Calculated properties

According to r²SCAN, Sn₂Pb₃Si₃ (Amm2, no. 38) (+0.75% biaxial strain parallel to (001)) has a calculated band gap of 0.00 eV. According to HSE06, ordered Ti₅Ta₀.₅Nb₀.₅ (C2/m, no. 12) (+3.6% biaxial strain parallel to (001)) has a calculated band gap of 0.00 eV. According to M11, Li₂Se (lithium selenide) (Pn3̄m, no. 224) has a calculated band gap of 7.90 eV. As measured, TaSe2 (2H, P63/mmc) has a band gap of 0 eV (a metal, no gap). According to MS0, 4Hb-tantalum diselenide has a calculated band gap of 0.00 eV. Experiment gives unstrained NbAl3 (phase not stated) a band gap of 0 eV (metallic, no gap). At the HISS level, D022 niobium trialuminide (I4/mmm, no. 139) (+2% biaxial (110) strain at constant perpendicular cell length) shows a calculated band gap of 0.00 eV. At the HSE06 level, TaCu₆Al₅ (Cmmm, no. 65) shows a calculated band gap of 0.00 eV. According to r2SCAN+D3(BJ), Zr2SnSe6 (P-31m) (remark: doubtful: the gap is so narrow that the bands may be crossed or inverted) has a calculated band gap of 0.12 eV. As measured, InAs0.4Sb0.6 (alloy, F-43m) has an optical gap of 0.1 eV (298 K, approximate composition of gap minimum; may be raised by Moss-Burstein shift, optical absorption). At the AM05 level, ordered InAs₀.₄Sb₀.₆ (Imm2, no. 44) shows a calculated band gap of 0.00 eV. At the HSE06+D3 level, C₁₈H₈N₄O₂ (C2/m, no. 12) (pressure: 2 GPa) shows a calculated band gap of 2.67 eV. In experiments on CuAlS2 (I-42d), the band gap is 3.49 eV (chalcopyrite). According to HSE06, chalcopyrite copper aluminum disulfide has a calculated band gap of 3.20 eV. According to DD-RSH-CAM, tetragonal potassium niobate (-2% biaxial strain parallel to (110)) has a calculated band gap of 3.74 eV. At the PBEsol level, SrCaY4O8 (Amm2) (+1.2% biaxial strain in the (001) plane) shows a calculated band gap of 3.13 eV. According to B1WC, NaGaTe₂ (P4̄m2, no. 115) has a calculated band gap of 1.18 eV. According to AM05, BaMg₂LaFe (P4/mmm, no. 123) has a calculated band gap of 0.00 eV. At the HSE06+D3 level, CS2 (R-3c) (at 1 GPa) shows a calculated band gap of 3.78 eV. At the M06-SX level, BaSe₂S (P4̄2₁m, no. 113) shows a calculated band gap of 2.32 eV. At the GW (G0W0 from PBE) level, C4H6Cl10Si4 (P-1) shows a calculated band gap of 7.55 eV. According to LDA, C₆N₄ (tetracyanoethylene) (P2₁/c, no. 14) has a calculated band gap of 2.25 eV. When NiMoO4 (P2/c) is measured, the band gap is 1.7 eV (polycrystal, 295 K, optical reflectance edge). At the HSE06 level, wolframite-type nickel molybdate shows a calculated band gap of 3.10 eV. At the r²SCAN level, In₅AlN₃Sb₃ (P3m1, no. 156) shows a calculated band gap of 0.00 eV. At the HSE06 level, MoNi5Al4 (P4/mmm) (+0.5% biaxial strain in the (001) plane) shows a calculated band gap of 0.00 eV. At the AM05 level, Ga3Al5P7As (R3m) (+1.5% biaxial strain in the (0001) plane) shows a calculated band gap of 1.49 eV. According to r²SCAN, Ba₂FeNi₃P₈ (P4̄m2, no. 115) has a calculated band gap of 0.00 eV. According to PBEsol, Ca₄GeTe₂S₃ (C2, no. 5) (-0.8% [100] uniaxial strain) has a calculated band gap of 1.55 eV. At the HSE06 level, WNi₄Al (F4̄3m, no. 216) shows a calculated band gap of 0.00 eV. According to PBE0@PBE, LiO₄Cl (P4₂/nmc, no. 137) has a calculated band gap of 8.37 eV. At the PBEsol level, Ba₂ScBiO₆ (R3̄, no. 148) shows a calculated band gap of 1.88 eV. At the r2SCAN+rVV10 level, AgSnBi (I4mm, no. 107) shows a calculated band gap of 0.00 eV. At the GW (G0W0 from r2SCAN) level, CaPdO₃ (P6₃mc, no. 186) shows a calculated band gap of 3.38 eV. According to HSE06+D3, C₁₂H₁₀Cl₂ZnN₂O₄ (P1̄, no. 2) (+3% [100] uniaxial strain) has a calculated band gap of 3.80 eV. According to evGW0@r2SCAN, In2AlP2As (Cm) (on the lattice of In2GaP2As) has a calculated band gap of 1.81 eV. According to GLLB-SC, BaSrMgS₂I₂ (I4mm, no. 107) has a calculated band gap of 4.54 eV.